| Formula | Space group | System | Theory | Remark | Result | lab value |
|---|---|---|---|---|---|---|
| ordered In$_{0.25}$Al$_{0.25}$Ga$_{0.5}$P(010) slab | Cm, #8 | 9.9 Å thick film | DFT (r2SCAN) | - | electron affinity χ 3.9 eV | - |
| wurtzite CdS(11$\bar{2}$0) slab | P6$_3$mc, #186 | 6.3 Å thick film | DFT (PBE) | - | ionisation energy 6.1 eV | CdS (P63mc): ionisation energy 7.26 eV (photoemission) |
| ordered CdTe$_{0.25}$Se$_{0.5}$S$_{0.25}$ | P$\bar{4}$2m, #111 | - | Stillinger-Weber (force field) | - | shear modulus (VRH average) 29.40 GPa; Hill-averaged Young's modulus 74.26 GPa; elastic tensor component C$_{11}$ 84.05 GPa; elastic tensor component C$_{12}$ 36.56 GPa; elastic tensor component C$_{13}$ 36.20 GPa; elastic tensor component C$_{33}$ 83.90 GPa | - |
| Ti2N2O | Cmc21 | - | DFT (PBEsol) | - | E$_f$ -1.9 eV atom⁻¹ | - |
| ordered Al$_{0.5}$Ga$_{0.5}$Te$_{0.5}$Se$_{0.5}$ | P3m1, #156 | - | PBE+D4 | - | bulk modulus B 33 GPa | - |
| Bi$_2$SO$_5$ | Aem2, #39 | neutral oxygen self-interstitial (O$_\text{i}$), cell size N$_{atoms}$ = 32 | PBE+D3(BJ) | - | maximum host-atom displacement 0.446 Å | - |
| PbSi$_4$Ge$_5$ | Cm, #8 | neutral lead-on-silicon antisite defect (Pb$_\text{Si}$) (site 4 of 4), cell size N$_{atoms}$ = 30 | DFT (LDA) | - | density of states within about 0.4 eV of the Fermi energy 0.123 states/eV per atom | - |
| rock-salt HfN | Fm-3m | (001) surface, 6.8 Å film | DFT (PBEsol) | - | work function 2.0 eV | HfN (Fm-3m): work function 3.7 eV |
| GeSiN$_2$O(010) slab | Cm, #8 | 7.5 Å thick film | hybrid DFT (HSE06) | - | calculated direct band gap 2.958 eV | - |
| ordered In$_{0.5}$Ga$_{0.5}$Se$_{0.5}$Te$_{0.5}$ | - | two-dimensional (2D) nanosheet | DFT (PBEsol) | doubtful | ionisation energy 4.9 eV | - |
| ordered Ta$_{0.8}$Nb$_{0.2}$N | P$\bar{6}$m2, #187 | neutral vacant tantalum site (Va$_\text{Ta}$) (site 2 of 2), supercell size: 40 atoms, reference: pure elements | DFT (r2SCAN) | - | defect formation enthalpy ΔH$_f$ 3.8 eV | - |
| NbW2Mo2C5 | P3m1 | neutral W vacancy (site 2 of 2), 40-atom cell | DFT (r2SCAN) | - | density of states within about 0.4 eV of the Fermi energy 0.297 states/eV per atom | - |